* Co4Pt4Si3Ge in No. 6: PBEsol+DMFT calculated band gap 0.00 eV
* 1T-TiSe2 in P-3m1, at 0.5 GPa: r²SCAN+D3(BJ) volume per atom 21.5 Å^3/atom; vs measured: TiSe2 (P-3m1) at ambient pressure: volume = 21.80 Å³/atom (diffraction)
* AgSrBaP in No. 216: AM05 formation energy per atom -0.68 eV/atom
* vanadium digermanide (VGe2) in No. 180, +2% (0001) biaxial strain, out-of-plane dimension fixed: DFT-r2SCAN total energy per atom referenced to zero strain 10.99 meV per atom, mean in-plane normal stress in the tension-positive convention 6.138 GPa
* AlRbS2 in No. 40: DFT-PBEsol (remark: without LO-TO splitting) maximum zone-center phonon frequency (no LO-TO splitting) 530 1/cm
* AuZrF6 in No. 225: PET-MAD-S 1.6 (machine-learned potential) stiffness matrix element C11 -83.55 GPa, stiffness matrix element C12 153.2 GPa, stiffness matrix element C44 0.03 GPa
* AlCuAg in No. 74, using the PtCuAl cell parameters: WC density of states N(E) averaged over approximately E_F ± 0.2 eV 0.209 states/eV per atom
* C4H4O2 in P21, at 1.5 GPa: DFT (LDA) conduction-band effective mass 1.70 m_0
* PdMnSb4 in No. 10, magnetic moments in a 90° spiral: DFT-HSE06 density of states N(E) averaged over approximately E_F ± 0.4 eV 0.356 states/eV per atom, largest atomic spin magnetic moment 3.124 μ_B
* ReSrF6 in No. 166: AM05 (remark: doubtful: it includes the strain energy of another functional's geometry) formation energy per atom -2.62 eV/atom
* Ga4N2PSb in Amm2: PET-MAD-S 1.6 (machine-learned potential) formation energy per atom -0.09 eV/atom
* FeHf2Si in No. 59: DFT-PBEsol net spin moment 0.04 μB per atom
* Ba5Hf4O13 in I4/mmm, +2% uniaxial strain along [001]: DFT-r2SCAN hole effective mass m_h* harmonically averaged over directions 1.601 m_0, total energy per atom referenced to zero strain 3.974 meV per atom, applied uniaxial stress (σ > 0 for tension) 4.250 GPa
* K7Au5Sb4O16 in P2, on the lattice of K7Ag5Sb4O16: r²SCANh calculated E_g^dir 2.245 eV
* ErKO2 in No. 166: PET-OMat-S (machine-learned potential) volume per atom 16.0 Å^3/atom; vs measured: volume = 15.78 Å³/atom (diffraction)
* LuNaTe2 in No. 166: vdW-DF-C09 G_VRH 20.33 GPa, Young's modulus E in the Hill approximation 50.19 GPa, stiffness matrix element C11 75.06 GPa, stiffness matrix element C12 18.54 GPa, stiffness matrix element C13 16.68 GPa
* PbNbSn2O6 in No. 99: DFT-PBEsol density of states N(E) averaged over approximately E_F ± 0.2 eV 0.164 states/eV per atom
* CoHgCsH6 in No. 149, external pressure of 3 GPa: DFT-HSE06 (remark: doubtful) conduction-band effective mass 1.36 m_0
* SnLi2S2Se in No. 36: DFT-PBEsol volume per atom 23.2 Å^3/atom
* AlInAsSb in No. 11: DFT-HSE06 calculated band gap 0.00 eV
* Mn3HgSe3Te in No. 156: DFT (LDA) (remark: not the ground state) largest atomic spin magnetic moment 4.280 μ_B
* ZrScN2 in No. 123: DFT-PBEsol density of states N(E) averaged over approximately E_F ± 0.2 eV 0.219 states/eV per atom, average v_F 8.827 10⁵ m/s
* Ta3Mg2O8 in No. 12, using the Mg2V3O8 cell parameters: DFT-PBEsol (remark: doubtful: a missing or small moment may come from starting with too little spin, or none) density of states N(E) averaged over approximately E_F ± 0.4 eV 0.306 states/eV per atom
* PbHg4S3Se2 in C2/m, on the lattice of PbCd4S3Se2: DFT (LDA) density of states N(E) averaged over approximately E_F ± 0.2 eV 0.125 states/eV per atom
* V2CrS4 in No. 2: SevenNet-0 (machine-learned potential) volume per atom 15.4 Å^3/atom
* dipalladium silicide (Pd2Si) in No. 194, external pressure of 10 GPa: TPSS calculated band gap 0.00 eV; vs measured: Pd2Si (P-62m) at ambient pressure: band gap = 0 eV (a metal, no gap)
* Ti3Sr2BaO9 in No. 123, +1% isotropic strain within the (100) plane: DFT-r2SCAN calculated band gap 2.17 eV
* HP2-silicon(IV) sulfide: DFT-PBEsol (remark: doubtful) hole effective mass m_h* harmonically averaged over directions 1.402 m_0
* CeAg2N2 in No. 164, +2.4% isotropic strain within the (0001) plane: r²SCAN-L density of states N(E) averaged over approximately E_F ± 0.2 eV 0.086 states/eV per atom, total energy per atom referenced to zero strain 8.802 meV per atom, mean in-plane normal stress in the tension-positive convention 4.111 GPa
* CuNb2Sb3 in P-4m2: DFT-HSE06 calculated band gap 0.00 eV
* Au3Zn in Immm, on the lattice of Au3Al: DFT-PBEsol density of states N(E) averaged over approximately E_F ± 0.2 eV 0.269 states/eV per atom, average v_F 10.70 10⁵ m/s
* NbMo3Se8 in No. 187: MACE-MPA-0 (machine-learned potential) (remark: doubtful: it includes the strain energy of another functional's geometry) formation energy per atom -0.70 eV/atom